Computed values

tetragonal VMn7N2 [P4/mmm]; MACE-MPA-0 (machine-learned potential); bulk modulus B: 150 GPa
GaP; PBE+D3; bulk modulus B: 76 GPa [experimental value: bulk modulus = 88.7 GPa]
rhombohedral In4AlPAs4 [R3m]; PET-MAD-S 1.6 (machine-learned potential); bulk modulus B: 60 GPa
cubic MgMnRh4O8 [F-43m]; MACE-MPA-0 (machine-learned potential); bulk modulus B: 165 GPa
Si; DFT-LDA; bulk modulus B: 97 GPa [experimental value: bulk modulus = 99 GPa (experimental reference value)]
TiW4 [Fmmm]; EAM (force field); bulk modulus B: 244 GPa
tetragonal Co2Ag [I4/mmm]; PET-OMat-S (machine-learned potential); bulk modulus B: 131 GPa
monoclinic InGa5N6 [Cm]; DFT (PBEsol); bulk modulus B: 177 GPa